{"formula": "Li4CaZnFe4O10", "sg": "P1", "xc": "r2SCAN", "V/N [Å^3/atom]": 11.6}
{"formula": "Cs2GdInSe4", "sg": "I-42m", "xc": "r2SCAN+rVV10", "V/N [Å^3/atom]": 33.5}
{"formula": "Na2CuCoF6", "sg": "P1", "xc": "r2SCAN", "V/N [Å^3/atom]": 12.0}
{"formula": "RbTaTe3", "sg": "P63/mmc", "xc": "r2SCAN", "V/N [Å^3/atom]": 35.7}
{"formula": "NaMnO2 (sodium manganese(III) oxide)", "sg": "C2/c", "xc": "r2SCANh", "V/N [Å^3/atom]": 10.4, "measured": "NaMnO2 (C2/m): volume 10.70 Å³/atom (diffraction)"}
{"formula": "Rh2Pd", "sg": "P-3m1", "xc": "PBEsol", "V/N [Å^3/atom]": 13.8}
{"formula": "Fr2HfI6", "sg": "Fm-3m", "xc": "r2SCAN+rVV10", "V/N [Å^3/atom]": 44.0}
{"formula": "BaTlAsP6", "sg": "P21/m", "xc": "r2SCAN", "V/N [Å^3/atom]": 27.7}
{"formula": "NaBa2CuO4", "sg": "P4/mmm", "xc": "r2SCAN", "V/N [Å^3/atom]": 15.9}
{"formula": "UBr3Cl", "sg": "Imm2", "xc": "r2SCAN+rVV10", "V/N [Å^3/atom]": 29.6}
{"formula": "NaRuGe4", "sg": "I4/mcm", "xc": "r2SCAN", "V/N [Å^3/atom]": 19.8}
{"formula": "SmRu", "sg": "Pm-3m", "xc": "PBE", "V/N [Å^3/atom]": 20.9}